DFT results

When tetragonal IrCu2Zn [No. 139] (with the lattice vectors of IrRh2Zn) is calculated with DFT-PBEsol, the phonon-limited basal-plane resistivity at 300 K is 14.16 μΩ cm, the ρph(300 K) along c is 16.46 μΩ cm, the electron-phonon interaction constant lambda is 0.252 and the mean free path of electrons at 300 K is 8.009 nm.
When VMo2B2 [P4/mbm] is calculated with DFT-r2SCAN, the phonon-limited basal-plane resistivity at 300 K is 19.65 μΩ cm, the ρph(300 K) along c is 44.13 μΩ cm, the electron-phonon interaction constant lambda is 0.515 and the mean free path of electrons at 300 K is 5.128 nm.
When tetragonal HfLi [No. 129] is calculated with DFT-r2SCAN, the phonon-limited basal-plane resistivity at 300 K is 31.72 μΩ cm, the ρph(300 K) along c is 39.03 μΩ cm, the electron-phonon interaction constant lambda is 0.349 and the mean free path of electrons at 300 K is 6.150 nm.
We ran DFT-PBEsol on SrPd2Ge2 [I4/mmm] and found that its phonon-limited basal-plane resistivity at 300 K is 34.95 μΩ cm, its ρph(300 K) along c is 23.86 μΩ cm, its electron-phonon interaction constant lambda is 0.729 and its mean free path of electrons at 300 K is 4.145 nm.
We ran DFT-PBEsol on rhombohedral Hf3C2 [No. 166] and found that its phonon-limited basal-plane resistivity at 300 K is 16.37 μΩ cm, its ρph(300 K) along c is 29.50 μΩ cm, its electron-phonon interaction constant lambda is 0.210 and its mean free path of electrons at 300 K is 10.43 nm.
We ran DFT-PBEsol on fluorite-type CoSi2 [Fm-3m] (+1% biaxial strain in the (001) plane) and found that its phonon-limited basal-plane resistivity at 300 K is 9.297 μΩ cm, its ρph(300 K) along c is 9.691 μΩ cm, its electron-phonon interaction constant lambda is 0.388 and its mean free path of electrons at 300 K is 10.48 nm. Experimentally, unstrained CoSi2 (Fm-3m) has a resistivity of 15 μΩ cm (single crystal, 298 K, high residual resistivity from defects). Experimentally, unstrained CoSi2 (fluorite, Fm-3m) has a resistivity of 15 μΩ cm (298 K, approximate).
We ran DFT-r2SCAN on hexagonal YAlGe [No. 189] (remark: doubtful) and found that its phonon-limited basal-plane resistivity at 300 K is 151.9 μΩ cm, its ρph(300 K) along c is 97.26 μΩ cm, its electron-phonon interaction constant lambda is 0.571 and its mean free path of electrons at 300 K is 3.838 nm.
When hexagonal Zr3AgAl3Si2 [No. 189] is calculated with DFT-PBEsol (remark: doubtful), the phonon-limited basal-plane resistivity at 300 K is 263.1 μΩ cm, the ρph(300 K) along c is 230.2 μΩ cm, the electron-phonon interaction constant lambda is 1.202 and the mean free path of electrons at 300 K is 1.789 nm.
We ran DFT-PBEsol on RuNi [P4/nmm] and found that its phonon-limited basal-plane resistivity at 300 K is 8.834 μΩ cm, its ρph(300 K) along c is 12.21 μΩ cm, its electron-phonon interaction constant lambda is 0.398 and its mean free path of electrons at 300 K is 5.317 nm.
We ran DFT-PBEsol on tetragonal ZnIn2 [No. 140] (with the lattice vectors of AgIn2) and found that its phonon-limited basal-plane resistivity at 300 K is 10.32 μΩ cm, its ρph(300 K) along c is 10.57 μΩ cm, its electron-phonon interaction constant lambda is 0.759 and its mean free path of electrons at 300 K is 8.517 nm.
When hexagonal Ba3Si5 [No. 189] (with the lattice vectors of Sr3Si5) is calculated with DFT-r2SCAN (remark: doubtful), the phonon-limited basal-plane resistivity at 300 K is 116.7 μΩ cm, the ρph(300 K) along c is 187.2 μΩ cm, the electron-phonon interaction constant lambda is 0.540 and the mean free path of electrons at 300 K is 3.574 nm.
We ran DFT-r2SCAN on tetragonal Ta2MoGa [No. 123] and found that its phonon-limited basal-plane resistivity at 300 K is 25.14 μΩ cm, its ρph(300 K) along c is 35.44 μΩ cm, its electron-phonon interaction constant lambda is 0.456 and its mean free path of electrons at 300 K is 5.051 nm.
When tetragonal YB2C2 [No. 127] is calculated with DFT-PBEsol, the phonon-limited basal-plane resistivity at 300 K is 15.11 μΩ cm, the ρph(300 K) along c is 14.87 μΩ cm, the electron-phonon interaction constant lambda is 0.433 and the mean free path of electrons at 300 K is 10.96 nm. As measured, YB2C2 (P4/mbm) has an electron–phonon coupling constant of 0.4 (polycrystal, by McMillan's formula, McMillan formula with Tc = 1.0 K).
We ran DFT-r2SCAN on Mg3Sc4Hf [P4/mmm] and found that its phonon-limited basal-plane resistivity at 300 K is 35.61 μΩ cm, its ρph(300 K) along c is 125.3 μΩ cm, its electron-phonon interaction constant lambda is 0.429 and its mean free path of electrons at 300 K is 5.141 nm.
When CuRh2 [P-3m1] is calculated with DFT-PBEsol, the phonon-limited basal-plane resistivity at 300 K is 6.254 μΩ cm, the ρph(300 K) along c is 6.327 μΩ cm, the electron-phonon interaction constant lambda is 0.254 and the mean free path of electrons at 300 K is 9.653 nm.
When rhombohedral LaScPS [No. 160] is calculated with DFT-r2SCAN, the phonon-limited basal-plane resistivity at 300 K is 17.90 μΩ cm, the ρph(300 K) along c is 17.20 μΩ cm, the electron-phonon interaction constant lambda is 0.275 and the mean free path of electrons at 300 K is 9.807 nm.